Sc2CaO4 in Fd-3m, No. 227 | LDA | calculated E_gap 3.65 eV
BeCu2SiS4 in I-42m | HSE06 | calculated E_gap 2.76 eV
Hg7Se6Te in R3m, No. 160 | mBEEF | calculated E_gap 0.00 eV
Mn2BaF6 in P-31m, No. 162, ++− spin pattern | GW (G₀W₀@r2SCAN) | calculated E_gap 5.97 eV
Ge3Ga2Te6 in R-3m | HSE06 | calculated E_gap 0.00 eV
Al4Pd5Hf in P4/mmm, No. 123 | rev-vdW-DF2 | calculated E_gap 0.00 eV
LaF3 in P6_3/mmc, No. 194 | HSE06 | calculated E_gap 9.42 eV; vs measured: LaF3 (P-3c1): optical gap 10.1 eV (295 K, synchrotron VUV absorption edge)
Al2HfF8 in C2/m, No. 12, +2% biaxial strain parallel to (010) | evGW@r2SCAN | calculated E_gap 7.64 eV
Ru3WNbTa in P4mm, No. 99 | PBEsol | calculated E_gap 0.00 eV
C6F8O4 in P-1, at 3 GPa | LDA | calculated E_gap 2.70 eV
RuMoNb2 in P4/mmm, No. 123 | HSE12s | calculated E_gap 0.00 eV
FePb2C6As6 in P-31m | HSE06 | calculated E_gap 0.00 eV